{"compound": "CsNa2Be6(BO3)5", "space_group": "C2", "method": "DFT (r2SCAN)", "remark": "without LO-TO splitting", "highest-frequency Γ mode without LO–TO splitting [1/cm]": 1476}
{"compound": "Li2TiO3", "space_group": "R-3c", "method": "hybrid DFT (HSE06)", "remark": "without LO-TO splitting", "highest-frequency Γ mode without LO–TO splitting [1/cm]": 769}
{"compound": "LiAlF4", "space_group": "P21/c", "method": "r2SCAN+rVV10", "remark": "without LO-TO splitting", "highest-frequency Γ mode without LO–TO splitting [1/cm]": 717}
{"compound": "MnSb2S4", "space_group": "R-3m", "method": "r2SCAN+rVV10", "remark": "without LO-TO splitting", "highest-frequency Γ mode without LO–TO splitting [1/cm]": 300}
{"compound": "Ba3(AsO4)2", "space_group": "R-3m", "method": "hybrid DFT (HSE06)", "remark": "without LO-TO splitting", "highest-frequency Γ mode without LO–TO splitting [1/cm]": 858}
{"compound": "PbTiO3", "space_group": "R-3", "experimental value": "PbTiO3 (tetragonal perovskite, P4mm): highest zone-centre phonon 626.8 cm⁻¹ (ceramic, 300 K, unpolarised Raman)", "method": "r2SCANh", "remark": "without LO-TO splitting", "highest-frequency Γ mode without LO–TO splitting [1/cm]": 712}
{"compound": "TiGeO3", "space_group": "R-3", "method": "r2SCANh", "remark": "without LO-TO splitting", "highest-frequency Γ mode without LO–TO splitting [1/cm]": 713}
{"compound": "CaSnTe2", "space_group": "Pm", "method": "r2SCAN+rVV10", "remark": "without LO-TO splitting", "highest-frequency Γ mode without LO–TO splitting [1/cm]": 169}
{"compound": "Sc3O4F", "space_group": "Cmcm", "method": "DFT (r2SCAN)", "remark": "without LO-TO splitting", "highest-frequency Γ mode without LO–TO splitting [1/cm]": 738}
{"compound": "Gd2W3O12", "space_group": "P213", "method": "DFT (r2SCAN)", "remark": "without LO-TO splitting", "highest-frequency Γ mode without LO–TO splitting [1/cm]": 1010}
{"compound": "Ba2WO5", "space_group": "Cmc21", "method": "DFT (r2SCAN)", "remark": "without LO-TO splitting", "highest-frequency Γ mode without LO–TO splitting [1/cm]": 923}
{"compound": "Fe4B6O13", "space_group": "Cm", "method": "r2SCAN+U", "remark": "without LO-TO splitting", "highest-frequency Γ mode without LO–TO splitting [1/cm]": 1433}
{"compound": "GeSiB2As4O13", "space_group": "P1", "method": "hybrid DFT (HSE06)", "remark": "without LO-TO splitting", "highest-frequency Γ mode without LO–TO splitting [1/cm]": 1365}
{"compound": "K2Hf3O6(O2)", "space_group": "Cmcm", "method": "hybrid DFT (HSE06)", "remark": "without LO-TO splitting", "highest-frequency Γ mode without LO–TO splitting [1/cm]": 953}
{"compound": "Zn8Si18O41(BO3)2", "space_group": "P1", "method": "DFT (r2SCAN)", "remark": "without LO-TO splitting", "highest-frequency Γ mode without LO–TO splitting [1/cm]": 1431}
{"compound": "Ca2TeF2", "space_group": "P-3m1", "method": "DFT (r2SCAN)", "remark": "without LO-TO splitting", "highest-frequency Γ mode without LO–TO splitting [1/cm]": 315}
{"compound": "RbLiSi2Te3", "space_group": "R3c", "method": "DFT (r2SCAN)", "remark": "without LO-TO splitting", "highest-frequency Γ mode without LO–TO splitting [1/cm]": 338}
{"compound": "NaHoF4", "space_group": "I41/a", "method": "r2SCAN0", "remark": "without LO-TO splitting", "highest-frequency Γ mode without LO–TO splitting [1/cm]": 491}
{"compound": "Y7Ac8ScO24", "space_group": "P-1", "method": "DFT (r2SCAN)", "remark": "without LO-TO splitting", "highest-frequency Γ mode without LO–TO splitting [1/cm]": 620}
{"compound": "BaPbTi2O6", "space_group": "P63mc", "method": "r2SCANh", "remark": "without LO-TO splitting", "highest-frequency Γ mode without LO–TO splitting [1/cm]": 825}
{"compound": "KCaCdAlS4", "space_group": "Pc", "method": "DFT (r2SCAN)", "remark": "without LO-TO splitting", "highest-frequency Γ mode without LO–TO splitting [1/cm]": 475}
{"compound": "BiAsO3", "space_group": "P21/c", "method": "r2SCAN+D4", "remark": "without LO-TO splitting", "highest-frequency Γ mode without LO–TO splitting [1/cm]": 742}
{"compound": "Mg5Sn3(CN2)2N6", "space_group": "R-3m", "method": "DFT (r2SCAN)", "remark": "without LO-TO splitting", "highest-frequency Γ mode without LO–TO splitting [1/cm]": 2300}
{"compound": "LaAlN2", "space_group": "P21/c", "method": "HSEsol", "remark": "without LO-TO splitting", "highest-frequency Γ mode without LO–TO splitting [1/cm]": 833}
{"compound": "LiCaBr3Cl2", "space_group": "Pnma", "method": "HSEsol", "remark": "without LO-TO splitting", "highest-frequency Γ mode without LO–TO splitting [1/cm]": 386}
{"compound": "GaVO4", "space_group": "P3121", "method": "DFT (r2SCAN)", "remark": "without LO-TO splitting", "highest-frequency Γ mode without LO–TO splitting [1/cm]": 996}
{"compound": "Sr2Ga2O5", "space_group": "Pbca", "method": "r2SCANh", "remark": "without LO-TO splitting", "highest-frequency Γ mode without LO–TO splitting [1/cm]": 769}
{"compound": "BaTeO3", "space_group": "R3c", "experimental value": "BaTeO3 (P21/m): highest zone-centre phonon 750 cm⁻¹ (infrared absorption)", "method": "DFT (r2SCAN)", "remark": "without LO-TO splitting", "highest-frequency Γ mode without LO–TO splitting [1/cm]": 734}
{"compound": "BeGaAsTe", "space_group": "Pna21", "method": "r2SCAN+rVV10", "remark": "without LO-TO splitting", "highest-frequency Γ mode without LO–TO splitting [1/cm]": 550}
{"compound": "AgHg4Br5", "space_group": "Imm2", "method": "r2SCANh", "remark": "without LO-TO splitting", "highest-frequency Γ mode without LO–TO splitting [1/cm]": 204}
{"compound": "Li6Mg3CrGe2O12", "space_group": "P1", "method": "r2SCAN+U", "remark": "without LO-TO splitting", "highest-frequency Γ mode without LO–TO splitting [1/cm]": 802}
{"compound": "Cs2Tl8Al10HfGe9O40", "space_group": "P-4", "method": "hybrid DFT (HSE06)", "remark": "without LO-TO splitting", "highest-frequency Γ mode without LO–TO splitting [1/cm]": 968}